r2SCAN shifted to the HSE06 gap run on orthorhombic PaIrS4 (#66) finished: refractive index n (λ → ∞) = 3.01, ε_inf = 9.03, real part of the complex refractive index at 589 nm = 3.70, long-wavelength birefringence = 0.199, birefringence value (Δn) at λ = 589 nm = 0.593, direct absorption edge (α = 1 μm⁻¹) = 2.07 eV
r2SCAN shifted to the HSE06 gap run on monoclinic BaAg2HfF8 (#10) finished: refractive index n (λ → ∞) = 1.57, ε_inf = 2.46, real part of the complex refractive index at 589 nm = 1.58, long-wavelength birefringence = 0.031, birefringence value (Δn) at λ = 589 nm = 0.032, Abbe coefficient = 67
r2SCAN+U shifted to the HSE06 gap run on rhombohedral CaCrTi(PO4)3 (#161) finished: refractive index n (λ → ∞) = 1.76, ε_inf = 3.09, real part of the complex refractive index at 589 nm = 1.79, long-wavelength birefringence = 0.036, birefringence value (Δn) at λ = 589 nm = 0.038, Abbe coefficient = 29
r2SCAN shifted to the HSE06 gap run on monoclinic ZnSnSi2O6 (#15) finished: refractive index n (λ → ∞) = 1.82, ε_inf = 3.33, real part of the complex refractive index at 589 nm = 1.87, long-wavelength birefringence = 0.093, birefringence value (Δn) at λ = 589 nm = 0.109, Abbe coefficient = 25
r2SCAN shifted to the HSE06 gap run on trigonal MgZnSnF6 (#149) finished: refractive index n (λ → ∞) = 1.63, ε_inf = 2.64, real part of the complex refractive index at 589 nm = 1.65, long-wavelength birefringence = 0.002, birefringence value (Δn) at λ = 589 nm = 0.002, Abbe coefficient = 31
r2SCAN shifted to the HSE06 gap run on Li4In3RhO8 (R-3m) finished: refractive index n (λ → ∞) = 1.99, ε_inf = 3.96, real part of the complex refractive index at 589 nm = 2.03, long-wavelength birefringence = 0.085, birefringence value (Δn) at λ = 589 nm = 0.093, Abbe coefficient = 32
r2SCAN+U shifted to the HSE06 gap run on trigonal NiVSbO6 (#163) finished: refractive index n (λ → ∞) = 2.46, ε_inf = 6.05, real part of the complex refractive index at 589 nm = 2.72, long-wavelength birefringence = 0.148, birefringence value (Δn) at λ = 589 nm = 0.127, direct absorption edge (α = 1 μm⁻¹) = 2.61 eV
r2SCAN shifted to the HSE06 gap+SOC run on monoclinic K3Bi2(PO4)3 (#15) finished: refractive index n (λ → ∞) = 1.82, ε_inf = 3.30, real part of the complex refractive index at 589 nm = 1.85, long-wavelength birefringence = 0.017, birefringence value (Δn) at λ = 589 nm = 0.018, Abbe coefficient = 30
r2SCAN+rVV10 shifted to the HSE06 gap run on SrLaAuSe3 (Cmcm) finished: refractive index n (λ → ∞) = 2.69, ε_inf = 7.26, real part of the complex refractive index at 589 nm = 3.04, long-wavelength birefringence = 0.018, birefringence value (Δn) at λ = 589 nm = 0.071, direct absorption edge (α = 1 μm⁻¹) = 2.16 eV
r2SCAN shifted to the HSE06 gap run on trigonal Na4Ti5O12 (#147) finished: refractive index n (λ → ∞) = 2.12, ε_inf = 4.51, real part of the complex refractive index at 589 nm = 2.20, long-wavelength birefringence = 0.058, birefringence value (Δn) at λ = 589 nm = 0.071, Abbe coefficient = 21
r2SCAN+U+rVV10 shifted to the HSE06 gap run on rhombohedral Ca3VBr8 (#166) finished: refractive index n (λ → ∞) = 1.80, ε_inf = 3.22, real part of the complex refractive index at 589 nm = 1.83, long-wavelength birefringence = 0.034, birefringence value (Δn) at λ = 589 nm = 0.037, Abbe coefficient = 36
r2SCAN shifted to the HSE06 gap run on rhombohedral Li3Al3SiO8 (#166) finished: refractive index n (λ → ∞) = 1.66, ε_inf = 2.75, real part of the complex refractive index at 589 nm = 1.67, long-wavelength birefringence = 0.031, birefringence value (Δn) at λ = 589 nm = 0.032, Abbe coefficient = 93
r2SCAN shifted to the HSE06 gap run on trigonal Ca3P2S8 (#164) finished: refractive index n (λ → ∞) = 2.30, ε_inf = 5.28, real part of the complex refractive index at 589 nm = 2.40, long-wavelength birefringence = 0.056, birefringence value (Δn) at λ = 589 nm = 0.055, direct absorption edge (α = 1 μm⁻¹) = 3.44 eV
r2SCAN+rVV10 shifted to the HSE06 gap run on orthorhombic Na3GaAs2 (#72) finished: refractive index n (λ → ∞) = 2.86, ε_inf = 8.20, real part of the complex refractive index at 589 nm = 3.50, long-wavelength birefringence = 0.197, birefringence value (Δn) at λ = 589 nm = 0.123, direct absorption edge (α = 1 μm⁻¹) = 1.55 eV
r2SCAN+rVV10 shifted to the HSE06 gap run on triclinic FrTlS4 (#1) finished: refractive index n (λ → ∞) = 2.38, ε_inf = 5.67, real part of the complex refractive index at 589 nm = 2.72, long-wavelength birefringence = 0.342, birefringence value (Δn) at λ = 589 nm = 0.510, direct absorption edge (α = 1 μm⁻¹) = 2.25 eV
r2SCAN+rVV10 shifted to the HSE06 gap run on monoclinic KNa4SnSb3 (#14) finished: refractive index n (λ → ∞) = 3.09, ε_inf = 9.55, real part of the complex refractive index at 589 nm = 3.24, long-wavelength birefringence = 0.083, birefringence value (Δn) at λ = 589 nm = 0.679, direct absorption edge (α = 1 μm⁻¹) = 1.22 eV
r2SCAN shifted to the HSE06 gap run on tetragonal Cs2NbOF5 (#107) finished: refractive index n (λ → ∞) = 1.54, ε_inf = 2.36, real part of the complex refractive index at 589 nm = 1.55, long-wavelength birefringence = 0.089, birefringence value (Δn) at λ = 589 nm = 0.096, Abbe coefficient = 59
r2SCAN+rVV10 shifted to the HSE06 gap run on monoclinic CoGeOS (#11) finished: refractive index n (λ → ∞) = 3.02, ε_inf = 9.12, real part of the complex refractive index at 589 nm = 2.68, long-wavelength birefringence = 0.658, birefringence value (Δn) at λ = 589 nm = 0.391, direct absorption edge (α = 1 μm⁻¹) = 1.25 eV
r2SCAN shifted to the HSE06 gap run on cubic tin(IV) sulfide (#227) finished: refractive index n (λ → ∞) = 2.57, ε_inf = 6.60, real part of the complex refractive index at 589 nm = 2.74, direct absorption edge (α = 1 μm⁻¹) = 2.81 eV, calculated absorption edge offset above E_g = 0.73 eV, direct absorption edge (α = 10 μm⁻¹) = 3.47 eV [observed: SnS2 (P-3m1): refractive index 2.85 (in the basal plane), electronic permittivity 7.6 (in the basal plane)]
r2SCAN+rVV10 shifted to the HSE06 gap run on trigonal SbTeAt (#156) finished: refractive index n (λ → ∞) = 4.10, ε_inf = 16.8, real part of the complex refractive index at 589 nm = 5.20, long-wavelength birefringence = 0.315, birefringence value (Δn) at λ = 589 nm = 0.247, direct absorption edge (α = 1 μm⁻¹) = 1.04 eV
r2SCAN shifted to the HSE06 gap run on orthorhombic terbium metaborate (#60) finished: refractive index n (λ → ∞) = 1.72, ε_inf = 2.95, real part of the complex refractive index at 589 nm = 1.73, long-wavelength birefringence = 0.030, birefringence value (Δn) at λ = 589 nm = 0.031, Abbe coefficient = 75
r2SCAN shifted to the HSE06 gap+SOC run on CsTl2AcBr6 (R3) finished: refractive index n (λ → ∞) = 1.86, ε_inf = 3.46, real part of the complex refractive index at 589 nm = 1.92, long-wavelength birefringence = 0.026, birefringence value (Δn) at λ = 589 nm = 0.030, Abbe coefficient = 19
r2SCAN shifted to the HSE06 gap+SOC run on monoclinic BiAtCl2 (#12) finished: refractive index n (λ → ∞) = 2.55, ε_inf = 6.53, real part of the complex refractive index at 589 nm = 3.32, long-wavelength birefringence = 0.576, birefringence value (Δn) at λ = 589 nm = 1.369, direct absorption edge (α = 1 μm⁻¹) = 1.77 eV
r2SCAN+rVV10 shifted to the HSE06 gap run on rhombohedral Ca2SnBr6 (#166) finished: refractive index n (λ → ∞) = 1.98, ε_inf = 3.91, real part of the complex refractive index at 589 nm = 2.06, long-wavelength birefringence = 0.045, birefringence value (Δn) at λ = 589 nm = 0.051, Abbe coefficient = 16
r2SCAN shifted to the HSE06 gap+SOC run on monoclinic lead(II) selenide (#8) finished: refractive index n (λ → ∞) = 3.66, ε_inf = 13.4, real part of the complex refractive index at 589 nm = 4.50, long-wavelength birefringence = 0.374, birefringence value (Δn) at λ = 589 nm = 0.263, direct absorption edge (α = 1 μm⁻¹) = 1.10 eV [observed: PbSe (NaCl type, Fm-3m): electronic permittivity 22.9 (300 K); PbSe (rock-salt, Fm-3m): refractive index 4.85 (near infrared)]
r2SCAN shifted to the HSE06 gap run on tetragonal CuGaSiSe4 (#82) finished: refractive index n (λ → ∞) = 2.64, ε_inf = 6.98, real part of the complex refractive index at 589 nm = 2.87, long-wavelength birefringence = 0.023, birefringence value (Δn) at λ = 589 nm = 0.020, direct absorption edge (α = 1 μm⁻¹) = 2.67 eV
r2SCAN+U shifted to the HSE06 gap run on orthorhombic Ba2Sr6MnTi7O22 (#35) finished: refractive index n (λ → ∞) = 2.30, ε_inf = 5.29, real part of the complex refractive index at 589 nm = 2.60, long-wavelength birefringence = 0.200, birefringence value (Δn) at λ = 589 nm = 0.598, direct absorption edge (α = 1 μm⁻¹) = 2.26 eV
r2SCAN shifted to the HSE06 gap run on tetragonal BaSr2F6 (#139) finished: refractive index n (λ → ∞) = 1.48, ε_inf = 2.18, real part of the complex refractive index at 589 nm = 1.48, long-wavelength birefringence = 0.002, birefringence value (Δn) at λ = 589 nm = 0.002, Abbe coefficient = 100
r2SCAN+rVV10 shifted to the HSE06 gap run on C6H14O (C2/m) finished: refractive index n (λ → ∞) = 1.54, ε_inf = 2.38, real part of the complex refractive index at 589 nm = 1.55, long-wavelength birefringence = 0.027, birefringence value (Δn) at λ = 589 nm = 0.027, Abbe coefficient = 73
r2SCAN+rVV10 shifted to the HSE06 gap run on HgAlTeI (P3m1) finished: refractive index n (λ → ∞) = 2.47, ε_inf = 6.10, real part of the complex refractive index at 589 nm = 2.70, long-wavelength birefringence = 0.100, birefringence value (Δn) at λ = 589 nm = 0.123, direct absorption edge (α = 1 μm⁻¹) = 2.72 eV
r2SCAN+rVV10 shifted to the HSE06 gap run on triclinic PtC10N2H8Cl2F2 (#2) finished: refractive index n (λ → ∞) = 1.84, ε_inf = 3.40, real part of the complex refractive index at 589 nm = 1.90, long-wavelength birefringence = 0.320, birefringence value (Δn) at λ = 589 nm = 0.370, Abbe coefficient = 21
r2SCAN shifted to the HSE06 gap run on tetragonal NaCd2GaS4 (#121) finished: refractive index n (λ → ∞) = 2.18, ε_inf = 4.77, real part of the complex refractive index at 589 nm = 2.30, long-wavelength birefringence = 0.028, birefringence value (Δn) at λ = 589 nm = 0.021, Abbe coefficient = 13